Computed values

HSEsol run on trigonal RaMgPH (P3m1), (0001) biaxial strain, ε = -1% finished: frequency of the lowest Γ-point optical mode (negative values denote imaginary frequencies) = 126.7 cm⁻¹
DFT (r2SCAN) run on tetragonal Al2TeSe4 (I4/m), 1 GPa (remark: without LO-TO splitting) finished: highest optical phonon frequency at Γ = 422 cm⁻¹
DFT (PBEsol) run on orthorhombic InAl2P2N (Imm2) (remark: doubtful) finished: orientationally averaged electronic relative permittivity ε_r,∞ = 8.813, lattice thermal conductivity (κ_xx + κ_yy + κ_zz)/3 at 300 K = 26.02 W/mK, isotropic average of the lattice thermal conductivity tensor at 300 K in the absence of isotopic disorder = 26.08 W/mK, polarization-averaged long-wavelength refractive index = 2.969
MS0 run on rhombohedral NaRhF6 (R-3), (0001) biaxial strain, ε = -2.4% finished: net spin moment = 0.25 μB per atom
DFT (PBEsol) run on VRhSb (F-43m) finished: average volume per atom = 18.0 A^3/atom
rMS-RPBEl run on TaV5W2 (I4/mmm) finished: calculated E_g = 0.00 eV
hybrid DFT (HSE06) run on antiperovskite Mn4N, ε_[001] = +1%, uniaxial finished: calculated E_g = 0.00 eV
rev-vdW-DF2 run on monoclinic BaSr2CaTe4 (P2/m) finished: ΔH_f = -1.77 eV atom⁻¹
SevenNet-l3i5 (machine-learned potential) run on orthorhombic HfYB4 (Pmmm) finished: incompressibility = 210 GPa
r²SCAN+D3(BJ) run on trigonal TiVTaS6 (P3m1) finished: DOS near E_F (about ±0.2 eV) = 0.370 states/eV per atom, spin polarisation near the Fermi level = 41.55 %, G_H = 30.63 GPa, Young's modulus (Voigt–Reuss–Hill average) = 75.36 GPa, C11 = 151.7 GPa, C12 = 43.84 GPa
EAM (force field) run on hexagonal TaPtCu (P-6m2) (remark: without LO-TO splitting) finished: highest optical phonon frequency at Γ = 197 cm⁻¹
DFT (PBEsol) run on Lu3YO6 (P3m1) finished: frequency of the lowest Γ-point optical mode (negative values denote imaginary frequencies) = 62.03 cm⁻¹
HSE06+D3(BJ) run on rhombohedral SiP (R3m), ε_[1-100] = +3%, uniaxial finished: calculated lowest direct band-gap energy E_dir = 2.188 eV [lab value: unstrained SiP (Cmc21): band gap 1.71 eV]
PET-OMat-S (machine-learned potential) run on tetragonal SiS2, biaxially strained by +1.6% in the (001) plane, cell otherwise fixed (remark: without LO-TO splitting) finished: highest optical phonon frequency at Γ = 521 cm⁻¹ [lab value: unstrained SiS2 (bulk chain structure of edge-sharing tetrahedra, Ibam): highest zone-centre phonon 630 cm⁻¹ (Raman)]
PET-OMat-S (machine-learned potential) run on MnCu2Ga (Fm-3m) finished: incompressibility = 122 GPa
HISS+SOC run on tetragonal TaGe2 (I4/mmm) (remark: without LO-TO splitting) finished: highest optical phonon frequency at Γ = 235 cm⁻¹
DFT (PBEsol) run on cubic TiAuGa (F-43m), (001) biaxial strain, ε = -1.2% finished: strain-induced change in total energy = 2.301 meV atom⁻¹, average in-plane stress (tensile positive) = -1.659 GPa
PET-MAD-S 1.6 (machine-learned potential) run on tetragonal AgCu2VSe4 (P-42m) finished: incompressibility = 30 GPa
r²SCAN0+SOC run on trigonal BaPBiO6 (P312), lattice fixed to that of BaVBiO6 finished: calculated lowest direct band-gap energy E_dir = 3.458 eV
DFT (PBEsol) run on tetragonal MoMnFeAl (P4mm), biaxially strained by +3.6% in the (100) plane, cell otherwise fixed finished: DOS near E_F (about ±0.2 eV) = 0.482 states/eV per atom, average Fermi velocity = 2.303 10⁵ m/s, strain-induced change in total energy = 48.48 meV atom⁻¹, average in-plane stress (tensile positive) = 16.20 GPa
DFT (r2SCAN) run on monoclinic ScYTa2O8 (P2) finished: ΔH_f = -3.51 eV atom⁻¹
DFT-LDA run on GaSb (remark: doubtful: the gap is so narrow that the bands may be crossed or inverted) finished: calculated E_g = 0.13 eV [lab value: band gap 0.75 eV (zincblende, 300 K, direct)]
DFT (r2SCAN) run on MgZrTiO5 (Cmc21) finished: average volume per atom = 12.4 A^3/atom
HISS run on Sr2Mg3O5 (Immm) finished: calculated E_g = 4.22 eV
optB86b-vdW run on orthorhombic CdZn2Se3 (Imm2) finished: calculated lowest direct band-gap energy E_dir = 0.800 eV
DFT (PBEsol) run on tetragonal BeAg2PbS4 (I-4) finished: C44 = 24.03 GPa, ν_H = 0.369, longitudinal wave velocity of the polycrystalline aggregate = 4.096 km/s, transverse acoustic velocity v_T in polycrystalline form = 1.868 km/s, Debye temperature derived from elastic moduli = 226.3 K
vdW-DF3-opt2 run on tetragonal CsNaMgSe2 (I-4m2) finished: average volume per atom = 29.5 A^3/atom
TM run on cubic MnCu2Al (Fm-3m), lattice fixed to that of MnNi2Al finished: net spin moment = 0.86 μB per atom [lab value: unstrained MnCu2Al (L2_1, Fm-3m): saturation moment per atom 1.03 μB]
DFT (PBEsol) run on orthorhombic WP2 (Immm) finished: average volume per atom = 14.7 A^3/atom [lab value: WP2 (Cmc21): volume 14.64 Å³/atom (diffraction)]
DFT (PBEsol) run on NbRh2Al (P4/mmm) finished: average volume per atom = 14.2 A^3/atom
hybrid DFT (HSE06) run on Ga7NP3Sb3 (R3m), on the lattice of Ga7NP3As3 finished: calculated E_g = 0.00 eV
BEEF-vdW run on tetragonal NbRh (P4/mmm), (100) biaxial strain, ε = +1.6% finished: calculated E_g = 0.00 eV [lab value: unstrained NbRh (L1_0, P4/mmm): band gap 0 eV (a metal, no gap)]